{"formula": "Zr8ON2", "sg": "C2/m", "xc": "r2SCAN+rVV10", "D_calc [g/cm3]": 6.71, "E_compound − E_competing phases [meV per atom]": 10, "cohesive energy of the solid [eV atom⁻¹]": 6.82, "electronic density of states at the Fermi level N(E_F) [per eV per atom]": 0.58}
{"formula": "Ag8HfGe3Se4S8", "sg": "Cm", "xc": "r2SCANh", "bandgap calculated with spin–orbit coupling (SOC) [eV]": 1.53, "D_calc [g/cm3]": 5.30, "E_compound − E_competing phases [meV per atom]": 59}
{"formula": "Tm2MoAl3", "sg": "R-3m", "xc": "r²SCAN", "V/N [A^3/atom]": 19.4}
{"formula": "LaCu5In", "sg": "Pnnm", "case": "(010) facet", "xc": "r²SCAN", "workfunction [eV]": 3.18}
{"formula": "CrB-type ZrPt", "case": "(010) facet", "xc": "r2SCAN+rVV10", "specific surface energy [J/m^2]": 1.99}
{"formula": "Ni2FeSbO6", "sg": "R3", "xc": "r2SCAN+U", "theoretical band gap [eV]": 2.38}
{"formula": "ordered TaW2.5Mo2.5", "sg": "C2/m", "case": "(001) facet", "xc": "r²SCAN", "remark": "on the TaWMo side of (001), with the saddle 0.37 eV below the gas", "r2SCAN activation energy for H2O dissociation from the gas phase [eV]": 0.00}
{"formula": "Y3Cu2Ga", "sg": "P-3m1", "case": "(01-13) facet", "xc": "r2SCAN+rVV10", "workfunction [eV]": 3.38}
{"formula": "NdAuSb2", "sg": "P4/nmm", "xc": "r2SCAN+rVV10", "formation enthalpy [eV atom⁻¹]": -0.81}
{"formula": "AgCdGaSe3", "sg": "Cm", "case": "(100) facet", "xc": "r²SCAN", "remark": "may be polar", "specific surface energy [J/m^2]": 0.42}
{"formula": "Bi2Sn2S5", "sg": "P-3m1", "case": "(0001) facet", "xc": "RPBE", "H adsorption energy (RPBE) [eV]": 1.00}
{"formula": "Aurivillius-phase SBT", "sg": "Cmc21", "xc": "r2SCAN with spin-orbit coupling", "VBM spin splitting (r2SCAN) [meV]": 2, "coefficient of the k-linear term in the valence-band-edge spin splitting calculated with r2SCAN [eV Å]": 0.05, "Rashba contribution to the spin texture at the valence band edge (r2SCAN) [%]": 0.00, "conduction-band-edge spin splitting calculated with r²SCAN [meV]": 7, "linear spin-splitting coefficient at the conduction band minimum (r2SCAN) [eV Å]": 0.29}
{"formula": "C40 tantalum disilicide", "sg": "P6222", "case": "(20-21) facet", "xc": "r²SCAN", "workfunction [eV]": 4.43, "measured": "TaSi2 (P6222): work function = 4.71 eV (298 K)"}
{"formula": "BaMgP2O7", "sg": "P21/c", "case": "(011) surface", "xc": "r²SCAN", "specific surface energy [J/m^2]": 0.78}
{"formula": "Ti2Ta3W", "sg": "P-1", "xc": "r²SCAN", "V/N [A^3/atom]": 17.3}
{"formula": "Cu3SiTe4", "sg": "I-42m", "xc": "r²SCAN", "formation enthalpy [eV atom⁻¹]": -0.14}
{"formula": "Ca3RuO6", "sg": "P21/c", "xc": "r²SCAN", "magnetic moment [μB/atom]": 0.20}
{"formula": "Ca2Bi10O17", "sg": "P1", "xc": "r2SCAN+rVV10", "theoretical difference between the minimum direct gap and the fundamental band gap of the freestanding monolayer [eV]": 0.00, "ionisation energy of a free-standing layer [eV]": 4.82, "vacuum level difference across the freestanding monolayer [eV]": 0.29, "theoretical bandgap difference ΔE_g (isolated layer minus bulk crystal) [eV]": 0.41, "2D magnetization M_2D of a freestanding layer [μB per nm²]": 0}
{"formula": "Ag2HgGeSe3S", "sg": "Cm", "case": "(11-2) facet", "xc": "HSE06, as a correction to r2SCAN+rVV10", "remark": "a learned potential puts a cut that couldn't be used 0.07 J/m² lower", "HSE06 ionization potential [eV]": 5.84, "hybrid-functional (HSE06) electron affinity at the most stable facet [eV]": 4.99}
{"formula": "Zn7Sb2O12", "sg": "C2/c", "xc": "r²SCAN", "V/N [A^3/atom]": 11.3, "measured": "Zn7Sb2O12 (Cmme): volume = 11.40 Å³/atom (293 K, diffraction)"}
{"formula": "TlNiS", "sg": "P21/c", "xc": "DFT-LDA", "magnetic moment [μB/atom]": 0.00}
{"formula": "YRh2Ge2", "sg": "I4/mmm", "case": "(105) surface", "xc": "r²SCAN", "specific surface energy [J/m^2]": 1.38}
{"formula": "Zr5AsS4", "sg": "Immm", "xc": "r²SCAN", "formation enthalpy [eV atom⁻¹]": -1.49}
{"formula": "ZnBeGe2N4", "sg": "I-4", "xc": "DD-RSH-CAM with spin-orbit coupling", "theoretical E_g^dir − E_g (DD-RSH-CAM) [eV]": 0.00}